1. electron-induced heterolytic cleavage WH2Cl → WH2⁺ + Cl⁻ with isomerization of the cation in the gas phase: B2GP-PLYP-D3(BJ)//ωB97X-D3(BJ) (remark: not checked against measurements) thermochemical onset at 0 K 9.28 eV
2. GeH4 on fluorinated β-phase Ga2O3(010) with terminal and bridging F densities of 2.9 and 8.7 nm⁻², molecular adsorption, coverage 0.73 nm⁻²: r²SCAN+rVV10 (remark: the surface is metastable, as it has a lower form) total Bader charge summed over the adsorbate atoms, net of nuclear charge 0.18 e, adsorption-induced vacuum level shift -0.63 eV
3. low-density non-crystalline InGaZnO4 (mass density 5.24 g/cm³), O atom (bonded to 1 In, 1 Ga and 1 Zn; to 2 In, 1 Ga and 1 Zn without the defect; 2.63 Å from the defect) at an O vacancy holding two H (charge +2; as one H on metal and a hydroxyl; the missing O was bonded to 2 In and 2 Zn; nearest metals Zn at 1.9 Å, Zn at 2.0 Å, In at 2.3 Å, In at 2.7 Å and Ga at 3.5 Å): r2SCAN meta-GGA (remark: such values missed their lab check; a learned potential made the glass) oxygen-17 quadrupolar coupling C_Q 3.88 MHz, quadrupolar asymmetry 0.76
4. rhodium in place of an tantalum atom in amorphous Cu50Ta50, average over sites: PBEsol on r²SCAN geometries (remark: not checked against measurements; a learned potential made the glass; only 2 sites gave a value; sites were chosen for an easy hop of the host's atom) dopant–vacancy pair binding energy, adjacent Ta vacancy, positive if attractive -0.35 eV, E_m (hop into adjacent Ta vacancy) 0.88 eV
5. BN (F-43m), interstitial Zn, in the lowest form on its migration path: HSE06 hybrid DFT (remark: a rival form or path lies close; not checked against measurements) lowest eigenvalue of the elastic dipole tensor in charge state +2, with the Fermi level at the VBM (positive for lattice expansion) 30.7 eV, elastic dipole P_mid (intermediate eigenvalue, positive for outward expansion of the crystal), charge +2, E_F = VBM 42.8 eV, most positive principal value of the elastic dipole tensor for charge state +2, Fermi level pinned at the VBM (positive for an expansive defect) 44.7 eV
6. elemental ruthenium (Ru) (P6_3/mmc), Pd solute atom at an Ru lattice site, coherent TB on (10-12),: PBEsol on r²SCAN geometries (remark: not checked against measurements) segregation energy at the smaller site in the fault plane (negative = bound) 0.062 eV, E_seg at the most stable site near the fault, negative for binding -0.258 eV
7. single N-for-Si substitution 2.5 Å under the mixed Ni–Si termination of NiSi(111), b < a < c setting: rev-vdW-DF2 (remark: metastable, as the impurity lies lower away from the site) height of N relative to the top atomic plane of the clean surface -2.44 Å, off-centre displacement of the nitrogen atom 0.78 Å, nearest N–Si separation 1.90 Å, nearest N–Ni separation 1.94 Å, q_Bader(N) -1.53 e, Δr_max (host atoms) 0.60 Å
8. amorphous indium gallium zinc oxide with an atomic ratio of In:Ga:Zn = 3:1:1, O atom (neighbours Ga at 1.91 Å (which has 5 O), Zn at 1.98 Å (4 O), Zn at 2.06 Å (5 O), In at 2.08 Å (6 O); 3.38 Å from the defect) at an O vacancy (charge 0; the missing O was bonded to 2 In and 1 Zn; nearest metals In at 1.7 Å, Zn at 1.8 Å, In at 1.9 Å, In at 3.3 Å and Zn at 3.3 Å), 1 eV line broadening, absolute energy scale set by the measured peak of ZnO: LAK with a full core hole on r²SCAN geometries (remark: not checked against measurements; a learned potential made the glass; it may ionize in a larger cell; includes a lasting rearrangement of the glass) oxygen K-edge photoabsorption cross section at peak 1 of 2 1.13 Mb, cross section at the 2nd of 2 maxima in the O K-edge NEXAFS 0.96 Mb
9. gas-phase dissociative electron attachment e⁻ + FeCpH → FeCp⁻ + H: ωB97M-V//ωB97X-D3(BJ) (remark: not checked against measurements) thermochemical onset at 0 K 2.41 eV
10. gas-phase ion-pair formation e⁻ + MoO2Cl2(OMe2) → MoOCl2(OMe2)⁺ + O⁻ + e⁻: r²SCAN-D4//ωB97X-D3(BJ) (remark: not checked against measurements) thermochemical onset at 0 K 11.73 eV
11. 4H-SiC (P63mc), Bi on C's site, 4H polytype, hexagonal (h) C site, charge +1, no free-carrier scattering, averaged over directions: HSE06 (partly with r²SCAN force constants) + T-matrix and Boltzmann transport (remark: the same calculation in r2SCAN missed its lab check on dopants that give free carriers; the defect's scattering is probably a little low; rough, as it's largely extrapolated to long waves; from a small supercell, whose images affect the defect strongly) κ_L at room temperature with 1 × 10²¹ defects/cm³ 32.5 W/(m K)
12. α-cristobalite SiO2(101) with 4.9 single silanols per nm², reaction O-Hf(C5H5)(NMe2)2* + H2S → O-Hf(C5H5)(NMe2)(SH)* + HNMe2 (co-reactant's ligand exchange; following O-H* + HfCp(NMe2)3 → O-Hf(C5H5)(NMe2)2* + HNMe2; the grafted Hf is bonded to one O of the surface), 1.63 nm² cell: ωB97M-V//r²SCAN+rVV10 (remark: r2SCAN+rVV10 missed its lab check on barriers; a lower path may exist) transition-state energy relative to the adsorbed state 0.74 eV, ΔE‡ measured from the infinitely separated reactants 0.33 eV, E_a,rev (from adsorbed products) 1.10 eV
13. ditantalum carbide (Ta2C) (P-3m1), solute Ag atoms, rich conditions defined by equilibrium with the elemental solids or by vacancy formation energies falling to zero, other intermetallic or compound phases disregarded: optB86b-vdW on r²SCAN geometries (remark: the same calculation in r2SCAN missed its lab check) Q (V_Ta mechanism, equilibrium, Ta-rich, from the most stable site) 7.62 eV, equilibrium activation energy for diffusion by the Ta vacancy mechanism, relative to its most stable site (C-rich limit) 6.63 eV
14. Ca5Au4 (P2_1/c), crystal structure from r2SCAN, cell edges c, a, b in order of increasing length: PBEsol + Boltzmann transport with a constant mean free path (remark: the same calculation in r2SCAN missed its lab check) low-field ordinary Hall constant at 295 K, averaged over field directions (positive if hole-like) -3.35 ×10⁻¹⁰ m³/C
15. PH/Mo5Si3(110) (Si-terminated): rev-vdW-DF2 (remark: some starts fell apart, so it may be short-lived) q_Bader(ads) -0.70 e, adsorbate-induced work function change, one adsorbate per 1.01 nm² -0.27 eV, highest adsorbate normal-mode frequency (harmonic approximation) 2282 cm-1
16. aluminium antimonide (AlSb) (F-43m), slip by 1/2[1-10] on the (111) plane, shuffle-set slip, 2×10²⁰ valence-band holes per cubic centimeter: LDA on r²SCAN geometries (remark: not checked against measurements) unstable stacking energy, atoms relaxed laterally as well as along the fault normal 753 mJ/m²
17. two-atom system of uncharged Ti and Fe in free space, lowest state found, E_int/V_nn, with V_nn the nuclear repulsion energy: scalar-relativistic r²SCAN (remark: not checked against measurements) Coulomb screening function at an internuclear distance of 0.5 Å 0.0635, Coulomb screening function at an internuclear distance of 0.6 Å 0.0385, Coulomb screening function at an internuclear distance of 0.7 Å 0.0235
18. θ-Al2O3 (C2/m), vacancy of Al, in its lowest form at each charge: r2SCAN meta-GGA (remark: the supercell may bias an open shell's anisotropy; not checked against measurements) linear strain dependence of the formation energy under in-plane biaxial tension on (001), defect charge -2, Fermi level pinned at the valence band edge 201 meV/%, dE^f/dε under [100] uniaxial tension, charge state -2, E_F = E_V -45 meV/%
19. β-Si3N4(0001) with 6.0 OH and 6.0 NH per nm², after replacing 6.0 OH per nm² by Cl, 1.50 nm² cell: r²SCAN+rVV10 (remark: from a provisional projection; the starting surface has a lower form) mean Cl-Si ICOHP for added Cl bonded to 1 Si -7.52 eV, mean ICOBI per Cl–Si bond, added Cl with 1 Si neighbors 0.85
20. sublimation 1/2 In2(mmp)2(Me)4(s) → InC7H17O2(g), P21/c phase, molecular solid, 2 formula units in each primitive cell: r²SCAN-D4//rev-vdW-DF2 (remark: the same calculation in rev-vdW-DF2 missed its lab check on differences between like compounds) magnitude of the static lattice energy (vibrations neglected) 145.2 kJ mol⁻¹, enthalpy of sublimation at 298 K, estimated as the static sublimation energy minus 2RT 140.3 kJ mol⁻¹
21. Si(111):H (1 H per top Si) after H → Br exchange at 5.2 sites/nm², recoil ejection of SiBr from the surface, surface-normal impulse toward the vacuum on all of SiBr, linked to the slab by 3 Si–Si bonds, its Si located 2.23 Å below the uppermost atom, 1.15 nm² cell at 0 K: PBEsol on r²SCAN geometries (remark: the same calculation in r2SCAN missed its lab check on differences between elements' cohesive energies) frozen-geometry removal energy E_rem of neutral SiBr 5.98 eV
22. oxygen vacancy with incorporated nitrogen near the interface between amorphous SiO2 and the amorphous InGaZnO4 beneath it, within non-crystalline InGaZnO4, 2.2 Å from interface no. 1: HSE06 hybrid DFT (remark: one site in one model; includes a wider rearrangement of the stack; not checked against measurements) detachment energy of nitrogen as a free atom, with the charge state staying at +1 3.32 eV
23. clean (100) surface of TiN, reaction [C5H7O2]* + RuCp2 → C5H5* + [C5H7O2]Ru(C5H5)* (RuCp2 = bis(cyclopentadienyl)ruthenium) at a full inhibitor layer of acetylacetone (enol) (bound by Hacac → C5H7O2* + ½ H2; 3.4 per nm²), less one molecule per cell,, 10 Pa gas pressure, 1.78 nm² cell: transition-state theory on optB88-vdW//r²SCAN+rVV10 (remark: not checked against measurements; from a constrained structure, not a true saddle; the final products' energy is unknown; with estimated vibrations) log10 of the site-normalised net rate (s⁻¹) at 150 °C, parallel reactions not considered -50.9, log10 of the site-normalised net rate (s⁻¹) at 250 °C, parallel reactions not considered -41.1, log10 of the site-normalised net rate (s⁻¹) at 350 °C, parallel reactions not considered -34.4
24. gas-phase reaction CoCp(C2H4)2 → CoCp(C2H4) + C2H4: ωB97M-V//PBE0-D3(BJ) (remark: this method missed its lab check; unsure, as CCSD(T) disagrees) BDE at 298 K 45.0 kJ mol⁻¹, G(products) − G(reactants) at 298 K and 1 bar -10 kJ mol⁻¹, G(products) − G(reactants) at 500 K and 1 bar -47 kJ mol⁻¹, G(products) − G(reactants) at 700 K and 1 bar -82 kJ mol⁻¹
25. gas-phase reaction La(SiMe3)Cl2 → LaCl2 + SiMe3: a collision-limit estimate on ωB97M(2)//PBE0-D3(BJ) (remark: not checked against measurements) upper-limit estimate of log10(k_∞ / s⁻¹) at T = 200 °C -6.5, upper-limit estimate of log10(k_∞ / s⁻¹) at T = 300 °C -2.1, upper-limit estimate of log10(k_∞ / s⁻¹) at T = 400 °C 1.0
26. gaseous SnF(NH2)2, name: diamidofluorotin: binary-encounter-Bethe (BEB) theory on Hartree-Fock orbitals with an ωB97M-V threshold (remark: not checked against measurements) total ionization cross section at an incident electron energy of 70 eV 9.22 Å², total ionization cross section at an incident electron energy of 100 eV 9.15 Å², total ionization cross section at an incident electron energy of 200 eV 7.49 Å², total ionization cross section at an incident electron energy of 500 eV 4.52 Å², total ionization cross section at an incident electron energy of 1000 eV 2.77 Å²
27. SiCl3OC(CH3)(CHC(CH3)(O)) adsorbed on Ru/Si-terminated CsCl-type RuSi(110): r²SCAN+rVV10//rev-vdW-DF2 (remark: the same calculation in rev-vdW-DF2 missed its lab check on binding energies; a lower, chelated state may have been missed) harmonic Gibbs free energy of adsorption at 10 Pa and 200 °C 0.31 eV, harmonic Gibbs free energy of adsorption at 10 Pa and 300 °C 0.63 eV, harmonic Gibbs free energy of adsorption at 10 Pa and 400 °C 0.95 eV
28. Si–Si bond rupture in aqueous medium with H3PO4 as the etching species (silicon represented by the cluster Si(SiH3)2(OH)–SiH3), direct mechanism with no adduct intermediate, 3 additional explicit waters, etchant concentration 1 mol/L: ωB97M-V/SMD//B3LYP-D4 (remark: this method missed its lab check) free energy of the pre-reaction complex with respect to the isolated reactants at 25 °C 22.0 kJ mol⁻¹, Gibbs energy of the transition state relative to the separated reactants (Si-O forms, Si-Si breaks and H transfer, 25 °C) 121.2 kJ/mol, ΔG of the product complex vs. separated reactants (25 °C) -75.7 kJ mol⁻¹
29. Br atom transfer from adsorbed SiBr3 to the Si-terminated C54-TiSi2(111) surface, leaving SiBr2*: rev-vdW-DF2 d_TS(Si-Br), breaking bond 3.05 Å, imaginary frequency of the transition state (magnitude, rigid slab) 34 cm-1, q_Bader(ads) at the TS -0.74 e, ΔE_ZPE‡ for the forward reaction -0.01 eV
30. NbNiAs2 (Pnma), lattice parameters b < a < c: r2SCAN meta-GGA lattice constant a 5.610 Å, cell parameter along the b axis 3.501 Å, c-axis length 12.577 Å [measured: a = 5.624, b = 3.51, c = 12.496 Å (diffraction, on the paper's own axes)]
31. Nd-doped m-ZrO2 (P21/c), 6.25 cat% Nd, with 1.56% compensating O vacancies, film constrained in plane to the (111) net of the polar phase, biaxially strained by 0%, own lowest-energy orientation, alloy modeled by one Zr30Nd2O63 SQS: HSE06 on r²SCAN+rVV10 geometries (remark: not checked against measurements; 4f levels left out) theoretical electronic band gap (counting any defect levels) 4.82 eV
32. p(2×1)-O/Mo(110) (0.5 ML, threefold hollow), F atom (bonded to C; one of 6 alike) of intact adsorbed hexafluoroacetylacetone (enol), surface concentration Γ = 0.89 nm⁻²: r²SCAN ΔSCF on r²SCAN+rVV10 geometries (remark: not checked against measurements; at best metastable, as a reacted form is lower) core-level F 1s binding-energy shift (relative to F bonded to C in gaseous Hhfac, 1.32 Å from its heavy neighbour, after adding the adsorbate-free surface's work function) -1.85 eV, initial-state part of the F 1s shift (relative to F bonded to C in gaseous Hhfac, 1.32 Å from its heavy neighbour, after adding the adsorbate-free surface's work function) 0.01 eV, final-state (screening) part of the F 1s shift (relative to F bonded to C in gaseous Hhfac, 1.32 Å from its heavy neighbour, after adding the adsorbate-free surface's work function) -1.86 eV